crystal & symmetry & case & experimental value & functional & computed band gap [eV] \\
\hline
CsK4H5 & C2/m & - & - & GAM & 2.94 \\
rhombohedral Y4RuIr2 & R-3m, no. 166 & - & - & HSEsol & 0.00 \\
MgScIr2Ga2 & - & (11-20) film, about 9 Å thick, with indium in place of the outermost gallium & - & DFT-r2SCAN & 0.00 \\
rhombohedral PdTe (palladium monotelluride) & R3m, no. 160 & (11-20) surface plane, film thickness 16.6 Å & bulk PdTe (P63/mmc): band gap 0 eV (a metal, no gap) & DFT-HSE06 & 0.00 \\
trigonal LaAu2ZnAl2(11-20) surface & P-3m1, no. 164 & film thickness 4.4 Å & - & r²SCAN+SOC & 0.00 \\
orthorhombic Gd3Pd3Cd2Sn & Amm2, no. 38 & - & - & DFT-r2SCAN & 0.00 \\
tetragonal Na3AuO2(100) surface & P42/mnm, no. 136 & film thickness 4.8 Å & - & DFT-HSE06 & 2.58 \\
monoclinic RbNaCuAs & P21/m, no. 11 & - & - & AM05 & 0.80 \\
monoclinic NiWO4 (nickel tungstate) & P21/c, no. 14 & (001) surface plane, film thickness 5.0 Å & bulk NiWO4 (monoclinic wolframite, P2/c): band gap 3.0 eV (powder, 300 K, optical absorption) & DFT-HSE06 & 3.86 \\
orthorhombic Ca2MgSe3(100) surface & Immm, no. 71 & film thickness 4.0 Å & - & DFT-HSE06 & 3.11 \\
orthorhombic SrMgPtGa2 & Imm2, no. 44 & - & - & r²SCAN+SOC & 0.00 \\
monoclinic Ti2V2C3(010) surface & C2/m, no. 12 & film thickness 7.5 Å & - & DFT-HSE06 & 0.00 \\
orthorhombic NiAuSn2(100) surface & Pmmn, no. 59 & film thickness 3.8 Å & - & DFT-HSE06 & 0.00 \\
Ti2TaBi & - & (110) film, ~12 Å thick & - & DFT (LDA) & 0.00 \\
Ta4GaB & P4/mcc & (101) surface, 9.6 Å film & - & DFT-HSE06 & 0.00 \\
Nb2W3Mo4 & P-3m1 & (11-20) surface, 6.7 Å film & - & DFT-HSE06 & 0.00 \\
orthorhombic CsPbBr3 (cesium lead bromide) & Cmcm, no. 63 & - & - & DFT-HSE06 & 3.58 \\
monoclinic SrScAgTe3(010) surface & P21/m, no. 11 & film thickness 8.5 Å & - & HISS+SOC & 2.25 \\
orthorhombic Lu2ZrO5(110) surface & Cmcm, no. 63 & film thickness 7.6 Å & - & DFT-HSE06 & 5.11 \\
Sr2CaMg3 & - & (110) film, about 9 Å thick (on the ordered crystal's own axes), with Na for the outermost Ca & - & DFT-PBEsol & 0.00 \\
MoCo3Al2 & P4/mmm & (110) surface, 7.7 Å film & - & DFT-HSE06 & 0.00 \\
orthorhombic NaCuF3 (sodium copper trifluoride) & Pnma, no. 62 & (100) surface plane, film thickness 8.3 Å & - & DFT-HSE06 & 4.22 \\
rhombohedral Mg3TiRh4(11-20) surface & R-3m, no. 166 & film thickness 8.7 Å & - & DFT-HSE06 & 0.00 \\
monoclinic Hf3CoGa3 & C2/m, no. 12 & - & - & r²SCAN+rVV10 & 0.00 \\